## Y6GaSe4S (space group No. 12)
r²SCAN+rVV10 results
volume per atom: 23.6 Å³/atom

## beta-digallium triselenide, N in an interstitial position
r2SCAN meta-GGA results
binding energy E_b of one inserted N atom: -2.61 eV
ΔV on adding one N atom: 15.6 Å3
M_tot(host cell + one N atom) − M_tot(host cell): 1 μB

## (11-22) C14 HfAl2 surface (space group No. 194)
r2SCAN meta-GGA results
work function φ: 4.12 eV

## SrPdIn2 (space group Cmcm), (110) surface
PET-MAD, on structures that it relaxed and DFT didn't results
remark: on (110), next to In and Pd
E_ads(dissociated H2, adjacent fragments, MLIP//MLIP): -0.21 eV

## (0001) SbTe2 surface (space group No. 164)
r²SCAN+rVV10 results
specific surface energy: 0.20 J/m²

## HgCd (space group R-3m)
r2SCAN meta-GGA results
elongation of the Wulff shape: 1.34
particle flatness (Wulff model): 1
area-weighted mean surface energy from the Wulff construction: 0.39 J/m²
ΔE_f (5 nm particle): 0.075 eV per atom
ECS sphericity: 0.92

## Ti10CuSn6 (space group P-31m)
r2SCAN meta-GGA results
modulus of rigidity: 45 GPa
elastic modulus: 119 GPa

## CaNi8Co3(PO4)8 (space group No. 1)
r²SCAN+U results
remark: the magnetic order is undecided
max. atomic moment: 2.62 μB
magnetization: 0.14 T
FM stabilisation energy against the most favourable competing order: -4 meV per magnetic atom

## cubic perovskite strontium metasilicate
r2SCAN meta-GGA results
ΔH_f: -2.99 eV per atom
measured: SrSiO3 (C2/c): formation enthalpy = -1633.9 kJ/mol (298 K)

## Zr5CuPb3 (space group P63/mcm), (0001) surface
r2SCAN meta-GGA results
work function φ: 3.47 eV

## yavapaiite-type BaGe(PO4)2
HSE06 hybrid DFT results
calculated E_g (direct): 6.75 eV

## lithium magnesium antimonide LiMgSb (space group No. 216)
r2SCAN meta-GGA results
bulk modulus K: 42 GPa

## Ca3Si2O6(OH)2·2H2O (space group Cc)
r2SCAN meta-GGA results
theoretical density: 2.67 g/cc
ΔE vs. competing phases: -3 meV per atom
cohesive energy E_c: 5.11 eV per atom
measured: density = 2.62 g/cm³ (afwillite)

## palladium monosilicide (space group No. 198)
r2SCAN meta-GGA results
ΔH_f: -0.30 eV per atom
measured: PdSi (Pnma): formation enthalpy = -57.7 kJ/mol, or -0.299 eV/atom (298 K)

## La12MgNi6 (space group Im-3)
r2SCAN meta-GGA results
theoretical density: 6.29 g/cc
ΔE vs. competing phases: -13 meV per atom
cohesive energy E_c: 4.27 eV per atom
density of states at the Fermi level: 0.97 per eV per atom

## chalcopyrite magnesium silicon phosphide
r2SCAN meta-GGA results
ε_∞ (r2SCAN): 7.71
measured: electronic permittivity = 7.622 (single crystal, along c, ellipsometry)

## zinc scandium nitride ZnSc4N3 (space group No. 194)
r2SCAN meta-GGA results
theoretical density: 4.39 g/cc
ΔE vs. competing phases: 68 meV per atom
cohesive energy E_c: 5.66 eV per atom
density of states at the Fermi level: 0.38 per eV per atom

## (112) intermetallic YPdSn2 surface (space group No. 63)
r2SCAN meta-GGA results
work function φ: 4.10 eV

## mercury beryllium telluride Hg2BeTe3 (space group No. 9), neutral Hg vacancy, Hg-rich limit
r²SCAN+rVV10 results
defect formation energy: 1.18 eV

## intermetallic Y2Cd (space group No. 194)
r2SCAN meta-GGA results
bulk modulus K: 53 GPa

## Zr4Pd2O (space group Fd-3m)
r²SCAN+rVV10 results
remark: the magnetic order is undecided
max. atomic moment: 0.09 μB
magnetization: 0.08 T
abs(P(E_F)): 43 %
FM stabilisation energy against the most favourable competing order: 1 meV per magnetic atom

## indium selenide In3Se4 (space group No. 166)
optB86b-vdW results
theoretical density: 5.35 g/cc
ΔE vs. competing phases: 71 meV per atom
density of states at the Fermi level: 0.53 per eV per atom

## Cu2ZnSnSeS3 (space group P1)
HSE06 hybrid DFT results
net magnetic moment μ: 0.00 μ_B/atom

## (100) intermetallic TiFe5 surface (space group No. 65)
r2SCAN meta-GGA results
work function φ: 4.66 eV

## Hf6Rh7Al16 (space group Fm-3m)
DFT (PBEsol) results
ΔH_f: -0.80 eV per atom

## La2C (space group R-3m)
r2SCAN meta-GGA results
E_surf for the lowest-energy termination of the most easily formed face in the C-rich limit: 0.48 J/m²
WF of the most easily formed facet in its most stable termination at the carbon-rich chemical potential limit: 3.41 eV

## LaRuGe (space group P4/nmm), (001) surface
r2SCAN meta-GGA results
work function φ: 2.22 eV

## intermetallic VMnCoGa (space group No. 215)
r2SCAN meta-GGA results
ΔH_f: -0.26 eV per atom

## alpha-zirconium, spin-restricted
r2SCAN meta-GGA results
ΔH_f: 0.01 eV per atom

## VFe3Ni12 (space group P4/mmm)
r2SCAN meta-GGA results
modulus of rigidity: 108 GPa
elastic modulus: 279 GPa

## barium zirconium titanium oxide Ba8ZrTi7O24 (space group No. 107)
HSE06 hybrid DFT results
calculated band gap in the presence of spin-orbit coupling: 3.34 eV

## titanium gallium boride Ti4GaB2 (space group No. 63)
r2SCAN meta-GGA results
calculated band gap: 0.00 eV